Calculated properties

With PBEsol, we obtain for L10 PtFe in P4/mmm (-1.5% biaxial strain in the (110) plane) (remark: not the ground state) a strain normal to the (110) plane of 1.723 %.
Calculations on Zr2NC in R-3m (on the lattice of Zr2NO) with PW91 yield a density of states within about 0.2 eV of the Fermi level of 0.243 states/eV per atom and a mean Fermi velocity of 8.342 10⁵ m/s.
With PBEsol, we obtain for LaAg2Al3 in P6/mmm a calculated band gap of 0.00 eV.
Calculations on ZrNb3Si2Ge2 in Pmm2 with PBEsol yield a longest distance from Nb to its first shell of neighbours of 3.246 Å.
With PET-OMat-S (machine-learned potential), we obtain for tetragonal CoRuSi4 in P4/mmm, #123 a formation energy of -0.35 eV/atom.
Calculations on Al2AsSb in P3m1 with LDA yield a volume of 25.6 Å³/atom.
With r2SCAN, we obtain for orthorhombic NbTaCrC3 in Amm2, #38 (spin polarisation off) a density of states within about 0.4 eV of the Fermi level of 0.653 states/eV per atom.
With PET-OMat-S (machine-learned potential), we obtain for trigonal ordered Sn0.75Si0.25 in P3m1, #156 (ε_[0001] = -1.5%, uniaxial) a volume of 32.0 Å³/atom.
With PBE, we obtain for tetragonal HfTiCN in P4/mmm, #123 a formation energy of -1.32 eV/atom.
With PBEsol, we obtain for monoclinic ordered Sn0.3Ge0.4Si0.3 in Cm, #8 (+3% biaxial strain parallel to (11-20)) a volume of 26.2 Å³/atom.
With PBEsol, we obtain for hexagonal Sr2CsAsCl2 in P-6m2, #187 a mean electron effective mass of 0.26 m_e.
Calculations on rhombohedral CuNi in R-3m, #166 with AM05 yield a net magnetic moment of 0.25 μB/atom.
With PBEsol, we obtain for monoclinic SrCsCl3 in Cm, #8 (remark: doubtful) a hole mass (harmonic mean over directions) of 2.132 m_e.
With PBE, we obtain for trigonal ordered TiSe0.25Te1.75 in P3m1, #156 (in the Mo4SeTe7 lattice) a density of states within about 0.4 eV of the Fermi level of 0.798 states/eV per atom.
With PET-OMAD-S (machine-learned potential), we obtain for trigonal Ga2BSbAs2 in P3m1, #156 a shear modulus (Hill average) of 43.64 GPa, a Young's modulus (Hill average) of 109.3 GPa, an elastic constant C11 of 138.2 GPa, an elastic constant C12 of 42.42 GPa, an elastic constant C13 of 36.14 GPa and an elastic constant C33 of 156.3 GPa.
With r2SCAN, we obtain for rhombohedral ordered In0.5Al0.5N in R-3m, #166 a volume of 10.4 Å³/atom.
With GW (G0W0 from PBE), we obtain for tetragonal Ti2SrBaO6 in P4/mmm, #123 a calculated smallest direct gap of 3.238 eV. Experiment gives Ti2SrBaO6 (alloy, Pm-3m) a smallest direct gap of 3.96 eV (film, optical transmittance).
Calculations on KF in Fm-3m (+0.8% biaxial strain in the (001) plane) with PBEsol+D3(BJ) yield a lowest optical phonon at the zone centre (negative if imaginary) of 200.3 cm⁻¹.
With Stillinger-Weber (force field), we obtain for orthorhombic ZnHgSeTe in Pmm2, #25 (remark: without LO-TO splitting) a highest zone-center phonon frequency of 302 cm-1.
With BLYP+D3, we obtain for orthorhombic ZnCdSeTe in Pmm2, #25 (-1.6% biaxial strain parallel to (100)) an energy relative to the unstrained cell of 3.784 meV/atom and a mean in-plane stress, positive in tension of -1.280 GPa.
With PBE+D3(BJ), we obtain for rhombohedral AlLiS2 in R3m, #160 a volume of 19.1 Å³/atom.
With PBE, we obtain for orthorhombic ordered Sn0.5Ge0.5O2 in Cmmm, #65 a shear modulus (Hill average) of 98.65 GPa, a Young's modulus (Hill average) of 251.9 GPa, a Poisson's ratio (Hill average) of 0.277, a longitudinal speed of sound in a polycrystal of 7.104 km/s and a transverse speed of sound in a polycrystal of 3.946 km/s.
With PBE, we obtain for cubic ordered Mg0.25Zn0.75O in P-43m, #215 ([001] axis strained by +3%, remaining dimensions unchanged) a calculated smallest direct gap of 1.180 eV. In the lab, Mg0.25Zn0.75O (alloy, P63mc) shows a band gap of 3.83 eV (film, optical absorption).
Calculations on orthorhombic AlGaAg2S4 in Aem2, #39 with PBE yield a density of 4.109 g/cm³, a mean distance to the nearest neighbour of 2.325 Å, a lattice constant a of 8.115 Å, a lattice constant b of 7.954 Å and a lattice constant c of 11.04 Å.
Calculations on W3Mo2N5 in Cm (+1% biaxial strain in the (100) plane) with PBEsol yield a density of states within about 0.2 eV of the Fermi level of 0.509 states/eV per atom, an energy relative to the unstrained cell of 3.667 meV/atom and a mean in-plane stress, positive in tension of 5.746 GPa.
Calculations on rhombohedral Mo3Zr3Si2 in R32, #155 (-2% biaxial strain parallel to (0001)) with PET-OMAD-S (machine-learned potential) yield a volume of 16.2 Å³/atom.
Calculations on rhombohedral Mn2CO in R-3m, #166 with PET-OMat-S (machine-learned potential) yield a shear modulus (Hill average) of 53.96 GPa, a Young's modulus (Hill average) of 139.5 GPa, an elastic constant C11 of 189.6 GPa, an elastic constant C12 of 56.85 GPa, an elastic constant C13 of 77.97 GPa and an elastic constant C33 of 208.2 GPa.
With GFN1-xTB (tight binding), we obtain for rhombohedral Ti8C5 in R-3m, #166 (-1.2% biaxial strain parallel to (0001)) a volume of 11.7 Å³/atom.
Calculations on cubic FeAl3 in Pm-3m, #221 (-1.2% biaxial strain parallel to (110)) with PET-OMAD-S (machine-learned potential) yield an energy relative to the unstrained cell of 3.069 meV/atom and a mean in-plane stress, positive in tension of -3.090 GPa.
Calculations on tetragonal TiSiO4 in P-421m, #113 (in the GeSiO4 lattice) with PBE yield a mean distance to the nearest neighbour of 1.792 Å and a mean distance from the Ti site to its 6 nearest neighbours of 1.928 Å.
With MACE-MPA-0 (machine-learned potential), we obtain for rhombohedral BVSi2 in R3m, #160 an elastic constant C44 of 49.89 GPa, a Poisson's ratio (Hill average) of 0.380, a longitudinal speed of sound in a polycrystal of 6.944 km/s, a transverse speed of sound in a polycrystal of 3.056 km/s and an elastic Debye temperature of 450.3 K.
With PBE+D3(BJ), we obtain for hexagonal MoSeTe in P-6m2, #187 (-1.5% biaxial strain parallel to (0001)) an energy relative to the unstrained cell of 6.247 meV/atom and a mean in-plane stress, positive in tension of -3.023 GPa.